First-principles data

rhombohedral La2Zn2I [R-3m, rhombohedral] was studied in r2SCAN, from the Fermi surface, where its mean plasma frequency equals 0.91 eV.
Within r2SCAN+D4, averaged at 300 K, orthorhombic ScTeBr [Pmmn, orthorhombic] is found to have a mean hole mass of 0.41 mₑ.
hexagonal BaPdBi [P63/mmc, hexagonal] was studied in PBEsol, where its phonon-limited resistivity at 300 K along the best direction equals 50.37 μΩ cm, its ratio of the highest to the lowest resistivity by direction equals 14.70, its phonon-limited resistivity at 77 K by Ziman's formula equals 17.36 μΩ cm, its rise of the phonon-limited resistivity with temperature at 300 K equals 0.34 % per K, its Drude lifetime of the electrons at 300 K equals 4.3 fs and its plasma energy in PBEsol equals 3.94 eV.
monoclinic LiSO3F [C2/m, monoclinic] was studied in r2SCAN+rVV10 (remark: without LO-TO splitting), where its top optical phonon equals 1338 cm-1.
Within linear response in PBEsol, CaRhBN [P4/nmm] is found to have an electron-phonon coupling λ of 0.46.
Within r2SCAN+rVV10, orthorhombic BiSeBr [Pnma, orthorhombic] (remark: without LO-TO splitting) is found to have a top optical phonon of 187 cm-1. Measurements on BiSeBr (Pnma) find a highest zone-centre phonon of 180 cm⁻¹ (film, Raman).
orthorhombic MgSe2O5 [Pbcn, orthorhombic] was studied in r2SCAN+rVV10, where its net moment equals 0.00 μB/atom.
orthorhombic BaAg2Bi2 [Cmmm, orthorhombic] was studied in r²SCAN, where its net moment equals 0.00 μB/atom.
Within r²SCAN, tetragonal Ga3Si5P2 [I-4m2, tetragonal] is found to have a density of 3.33 g/cm³, an energy above competing phases of 53 meV/atom, a cohesive energy of 4.02 eV/atom and a states at Fermi level of 0.10 per eV per atom.
Within r2SCAN+rVV10, from the optical spectrum, tetragonal BaBiSb2 [P4/mmm, tetragonal] is found to have a plasma energy of the free electrons of 6.49 eV.
Within r²SCAN, Hg3TiGeF10 [P21] is found to have a volume of 16.9 Å³/atom.
Within r²SCAN, monoclinic Ca3MgSi2 [P21/m, monoclinic] is found to have a mean electron mass of 0.24 m_e.
tetragonal TlInSe2 [I4/mcm, tetragonal] was studied in r2SCAN with spin-orbit coupling, where its inversion energy by r2SCAN (negative if inverted) equals 1.71 eV.
Y2ZrH8 [R-3m] was studied in isotropic Eliashberg theory in r2SCAN, where its superconducting temperature by isotropic Eliashberg theory equals 0.4 K.
Within r2SCAN, of the electrons alone, at long wavelengths, rhombohedral NaBeF3 [R-3c, rhombohedral] is found to have a birefringence of 0.012 and a refractive index of 1.336.
Within r2SCAN+rVV10 with independent particles and G0W0's gap, monoclinic HBO2 [P21, monoclinic] (gap: G0W0, wavelength: 157, thickness: 500) is found to have a spread of the onset of absorption between polarisations of 0.79 eV, an absorption coefficient at 157 nm of 0.00 per μm, an electronic permittivity by independent particles of 2.51 and a Abbe number of 140.2.
tetragonal LaIr2B2 [I4/mmm, tetragonal] was studied in PBE, where its net moment equals 0.00 μB/atom.
Within HSE06, Rb2At6IBr [P1] is found to have a theoretical band gap of 2.07 eV.
Na2LuInO4 [C2/m] was studied in HSE06, where its theoretical least direct gap equals 4.26 eV.
Within HSE06, orthorhombic PbLuInS4 [Pnma, orthorhombic] is found to have a theoretical band gap of 2.16 eV.
Within HSE06, CsCdP [P-6m2] is found to have an energy of formation of -0.38 eV/atom.
hexagonal KLiTe [P-6m2, hexagonal] (carriers: holes) was studied in a model fitted to full electron-phonon transport (PBEsol, on bands fitted to HSE06's, with spin-orbit coupling), where its best power factor with holes, as a mean over directions, by a model fitted to full matrix elements equals 2.9 μW/(cm K²).
trigonal AgPbSeI [P3m1, trigonal] was studied in r²SCAN, where its theoretical least direct gap equals 2.31 eV.
Within r²SCAN, cubic PrPd2Sn [Fm-3m, cubic] is found to have a volume of 20.8 Å³/atom.